Computed values

Formula & Space group & Case & Method & Remark & Result & measured \\
\hline
Nb$_{5}$Se$_{2}$ & I4/mmm, No. 139 & - & r2SCAN+D3(BJ)-ATM & - & density of electronic states g(E) within roughly 0.4 eV on either side of the Fermi level 0.688 states/eV per atom & - \\
Ta$_{4}$Ga$_{2}$N & Pbam, No. 55 & neutral vacancy on the N sublattice, supercell of 28 atoms & r2SCAN meta-GGA & - & average outward displacement of the defect's nearest neighbors -0.007 angstrom; largest atomic shift in the host crystal 0.078 angstrom & - \\
La$_{2}$WN$_{4}$(001) surface & Fddd, No. 70 & t$_{film}$ = 6.6 Å & DFT (PBEsol) & - & γ$_{surf}$ 0.97 J m⁻² & - \\
stannite copper zinc germanium selenide & I$\bar{4}$2m, No. 121 & substitutional Re on the Ge site, 1/4 substitution & HSE03 & - & calculated maximum gap around the Fermi energy 0.384 eV; calculated HOMO-LUMO energy gap ΔE$_{HL}$ 0.384 eV; net spin magnetization integrated over the cell 1 μ_B; maximum local spin moment 0.586 μ_B & undoped Cu2ZnGeSe4 (tetragonal): band gap = 1.63 eV \\
SiSbTe3 & R-3 & sheet, 1 layer & rVV10 & - & IP 5.19 eV & - \\
Au$_{3}$Ag$_{2}$In$_{2}$(001) surface & P$\bar{1}$, No. 2 & t$_{film}$ = 19.8 Å & WC & doubtful & density of electronic states g(E) within roughly 0.2 eV on either side of the Fermi level 0.336 states/eV per atom & - \\
HfAuIn & Cmcm & (001) surface, 8.4 Å film & HSE06 hybrid DFT & doubtful: it includes the strain energy of another functional's geometry & γ$_{surf}$ 1.35 J m⁻² & - \\
Cu$_{3}$Nb$_{2}$O$_{8}$ & P$\bar{1}$, No. 2 & - & r2SCAN meta-GGA & not the ground state & calculated maximum gap around the Fermi energy 1.111 eV; calculated HOMO-LUMO energy gap ΔE$_{HL}$ 0.720 eV & Cu3Nb2O8 (P-1): band gap = 2.5 eV (film, 145 nm, 295 K, UV-vis absorption edge) \\